First-principles data

| Compound | Symmetry | Case | measured | Method | Remark | Highest zone-center phonon [cm-1] |
|---|---|---|---|---|---|---|
| CaAg2GeS4 | I222 | -0.75% uniaxial strain along [100] | - | HSE06 | without LO-TO splitting | 394 |
| Zr4Hf4SiGe3 | I4mm | - | - | PET-MAD-S 1.6 (machine-learned potential) | without LO-TO splitting | 308 |
| calcium bromide (CaBr2) | Fm-3m | - | - | PBEsol | without LO-TO splitting | 128 |
| Y2LuAlO6 | R-3 | -2% biaxial strain in the (10-10) plane | - | PBEsol | without LO-TO splitting | 708 |
| r-BN | R3m | - | highest zone-centre phonon 1366 cm⁻¹ (rhombohedral, ABC stacking, powder, Raman spectroscopy) | GFN1-xTB (tight binding) | without LO-TO splitting | 1255 |
| SrHfSi2O7 | Cmcm | - | - | r²SCAN | without LO-TO splitting | 1225 |
| magnesium lanthanum bismuth oxide (Mg2LaBiO6) | R-3 | - | - | HISS | without LO-TO splitting | 695 |
| barium germanide (Ba2Ge) | Fm-3m | - | - | PET-OMAD-S (machine-learned potential) | without LO-TO splitting | 108 |
| MnFeB2 | Amm2 | - | - | HISS | without LO-TO splitting | 834 |
| CdSbO2F | P2_1/m | +1% equibiaxial strain in (100), other strain components zero | - | HSE06+D3(BJ) | without LO-TO splitting | 685 |
| high-pressure clinoenstatite (MgSiO3) | C2/c | -2.25% (001) biaxial strain | unstrained MgSiO3 (R-3): highest zone-centre phonon 802 cm⁻¹ (powder, 293 K, Raman spectroscopy) | HSE06 | without LO-TO splitting | 1097 |
| Rh-Sn compound RhSn2 | Fm-3m | +1% (001) biaxial strain | - | r²SCAN | without LO-TO splitting | 157 |